Calculated properties

formula & symmetry & theory & bulk elastic modulus [GPa] & experiment \\
\hline
Ti5RuNb18O36 & No. 1 & r2SCAN+U & 157 & - \\
Mg2TiRh3 & No. 164 & r2SCAN & 160 & - \\
clinopyroxene CaCoGe2O6 & - & r2SCAN & 110 & - \\
Ca2Zn6Si3 & No. 189 & r2SCAN & 73 & - \\
Li2MgTl & No. 225 & r2SCAN+rVV10 & 32 & - \\
CoSO4·H2O & C2/c & r2SCAN+U & 61 & bulk modulus 53 GPa (single crystal, 295 K, single-crystal XRD in a diamond anvil cell) \\
full-Heusler Co2MnGe & - & r2SCAN & 212 & - \\
Gd2SbO2 & No. 139 & r2SCAN & 76 & - \\
Gd2Hf2O7 (gadolinium hafnate) & No. 227 & r2SCAN+rVV10 & 186 & - \\
Ca7MnZr8(BO3)16 & R-3 & r2SCAN & 125 & - \\
MnRu5Al4 & No. 123 & r2SCAN & 218 & - \\
FeCoSb4 & No. 10 & r2SCAN & 90 & - \\
Li2Cu3Zn & No. 166 & r2SCAN & 79 & - \\
Y3MnNi8 & No. 160 & r2SCAN & 134 & - \\
Ca6MoO8 & No. 225 & r2SCAN & 112 & - \\
HgCd4Te5 & No. 119 & r2SCAN+rVV10 & 43 & - \\
Ag2BeGeS4 & I-4 & r2SCAN & 71 & - \\
BaPt5As & No. 123 & r2SCAN & 139 & - \\
Sc5SbTe4 & No. 166 & r2SCAN+rVV10 & 71 & - \\
RbMgBO3 & P213 & r2SCAN & 62 & - \\
V6AuAl & No. 200 & r2SCAN & 141 & - \\
Cd5TeS4 & No. 160 & r2SCAN+rVV10 & 57 & - \\
Co2Si (dicobalt silicide) & No. 38 & r2SCAN & 224 & - \\
Mg4Te3Se & No. 25 & r2SCAN+rVV10 & 41 & - \\
La2Y3Ru2 & No. 12 & r2SCAN & 47 & - \\
Y4Zn3In & R-3m & r2SCAN & 64 & - \\
CeHf2N4 & No. 62 & r2SCAN+rVV10 & 203 & - \\
Sc2SeS2 & Fddd & r2SCAN+rVV10 & 62 & - \\
LaCrO3 (lanthanum orthochromite) & No. 62 & r2SCAN & 186 & bulk modulus 188 GPa (high-pressure neutron powder diffraction at room temperature) \\
GdRuO4 & No. 15 & r2SCAN & 164 & - \\
Sc2Mg2C & No. 164 & r2SCAN & 60 & - \\
Bi4As2Se3 & No. 164 & r2SCAN & 30 & - \\